First-principles data

With BEEF-vdW, we obtain for tetragonal barium titanate a cell parameter a of 3.993 Å and a lattice parameter c of 4.253 Å. Experimentally, BaTiO3 (P4mm) has a = 3.99, c = 4.04 Å (tetragonal perovskite). With RPBE, we obtain for LiGaO2 (Pna21) a V/N of 12 Å3/atom. Experimentally, it has a volume of 10.75 Å³/atom (diffraction).